First-principles data

wurtzite cadmium sulphide (space group #186) was studied in DFT-LDA (remark: without LO-TO splitting), where its highest optical phonon frequency at Γ equals 307 1/cm. Measurements on CdS (F-43m) find a highest zone-centre phonon of 246 cm⁻¹ (film, 4.1 nm, 100 K, in situ resonant Raman).

MgO2Zn (space group #156) (biaxial ε∥ = +2%, (0001) plane) was studied in DFT (PBE) (remark: without LO-TO splitting), where its highest optical phonon frequency at Γ equals 500 1/cm.